First-principles data

CaCuF4 (I4/mcm), on the lattice of CaFeF4
functional: DFT-PBE
net magnetization: 0.17 μ_B/atom

CaSn2CdO4 (Pm)
functional: DFT (LDA)
remark: doubtful
electron band mass: 0.53 mₑ

CrCTe (Pmn21), -1% biaxial strain in the (010) plane
functional: DFT-PBE
lattice parameter a: 3.359 Å
b-axis length: 4.756 Å
c-axis length: 5.731 Å
calculated density: 6.950 g/cc
average nearest-neighbor distance: 2.076 Å
minimum first-shell coordination distance d_min of C: 2.028 Å

Y3In5N8 (Cmm2), +2.4% biaxial strain in the (001) plane
functional: DFT (LDA)
volume: 13.3 Å^3/atom

CoNi3Si4 (Pm), -1.5% biaxial strain in the (010) plane
functional: GFN1-xTB (tight binding)
remark: doubtful: it relaxed to a cell whose proportions differ from the given one's by over 8%
volume: 13.2 Å^3/atom

Ag5CuSn2 (Pm)
functional: PET-MAD-S 1.6 (machine-learned potential)
frequency of the lowest Γ-point optical mode (negative values denote imaginary frequencies): 60.64 cm⁻¹

NbWO4 (Cmmm), +1.6% biaxial strain in the (001) plane
functional: rSCAN
remark: doubtful: the average over energy may be far from the value at the Fermi level itself, and can even change the other way
DOS within ~0.2 eV of E_F: 0.483 states/eV per atom

Mg3Ag4In (R-3m)
functional: vdW-DF2
DOS within ~0.2 eV of E_F: 0.281 states/eV per atom

kieserite (MgH2SO5)
functional: DFT-PBEsol
remark: without LO-TO splitting
highest-frequency Γ mode without LO–TO splitting: 3076 cm⁻¹
measured: highest zone-centre phonon = 3367 cm⁻¹ (powder, 295 K, FTIR transmission in KBr)

ScGaN2 (Pna21)
functional: DFT-PBE
calculated lowest direct band-gap energy E_dir: 3.294 eV

SnGe3 (P3m1)
functional: PBEsol+SOC
remark: doubtful
DOS within ~0.2 eV of E_F: 0.088 states/eV per atom

zinc-blende AlAs (F-43m)
functional: DFT-PBEsol
volume: 23.0 Å^3/atom
measured: volume = 22.67 Å³/atom (diffraction)

BaPb7Zn4S12 (Pm)
functional: DFT-PBEsol
volume: 24.1 Å^3/atom

PdAl (Pm-3m), on the lattice of PdIn
functional: DFT (r2SCAN)
bulk modulus K: 51 GPa

Zn2SSe (P3m1)
functional: PBE+D3(BJ)
volume: 21.0 Å^3/atom

NaTl-type LiCd (Fd-3m)
functional: DFT-PBE
volume: 18.8 Å^3/atom

ScBiAl2O6 (R32)
functional: MACE-MPA-0 (machine-learned potential)
formation energy from the elements: -2.73 eV/atom

ZrSi2 (Cmcm), +2.4% biaxial strain in the (001) plane
functional: DFT-PBE
maximum first-shell bond length around zirconium: 3.066 Å
perpendicular strain ε_⊥ along the (001) normal: -1.251 %

ZrSnSe4 (P-3m1), -1% biaxial strain in the (0001) plane
functional: PBE+D3(BJ)
remark: doubtful: the gap is so narrow that the bands may be crossed or inverted
calculated bandgap: 0.12 eV

spinel Cr3O4 (Fd-3m), at 8 GPa
functional: DFT-PBEsol
lattice parameter a: 8.200 Å
calculated density: 5.300 g/cc
average nearest-neighbor distance: 1.945 Å

GeSb2S4 (I-4m2), at 2 GPa
functional: SevenNet-l3i5 (machine-learned potential)
volume: 23.0 Å^3/atom

ZnSe (P63/mmc)
functional: PBE+D3
volume: 19.0 Å^3/atom
measured: ZnSe (F-43m): volume = 22.55 Å³/atom (diffraction)

ScGe2SbTe5 (P3m1)
functional: r²SCANh
calculated bandgap: 0.70 eV

TiMo2NbO8 (Immm)
functional: CHGNet 0.3.0 (machine-learned potential)
remark: doubtful: it relaxed to a cell whose proportions differ from the given one's by over 8%
frequency of the lowest Γ-point optical mode (negative values denote imaginary frequencies): -206.9 cm⁻¹

GaAlO3 (R32)
functional: MACE-MPA-0+D3(BJ) (machine-learned potential)
volume: 9.2 Å^3/atom

BaSrAl7Ge (P4mm), +1% biaxial strain in the (001) plane
functional: PW91
DOS within ~0.2 eV of E_F: 0.335 states/eV per atom

BiAsS3, 2D slab, on the lattice of BiSbS3
functional: HSE06@PBE
CBM depth below vacuum: 4.82 eV

SrRu2HfO6 (Fm-3m)
functional: SevenNet-0 (machine-learned potential)
frequency of the lowest Γ-point optical mode (negative values denote imaginary frequencies): -378.8 cm⁻¹

ZrSi5C3Ge3 (Pm)
functional: SCAN
calculated bandgap: 0.00 eV

C14 ScFe2 (P63/mmc), spins ferromagnetic
functional: DFT-PBEsol
DOS within ~0.4 eV of E_F: 0.951 states/eV per atom
spin polarisation in the vicinity of the Fermi level: 2.87 %
maximum local spin moment: 1.474 μ_B

MnBi2P2I2 (R-3m), -1% biaxial strain in the (0001) plane
functional: rev-vdW-DF2
lattice parameter a: 4.007 Å
c-axis length: 41.23 Å
calculated density: 6.852 g/cc
average nearest-neighbor distance: 2.876 Å
minimum first-shell coordination distance d_min of P: 2.669 Å
maximum first-shell bond length around phosphorus: 2.829 Å

In2GaAlAs4 (Cm)
functional: HSE06@PBE
calculated bandgap: 0.90 eV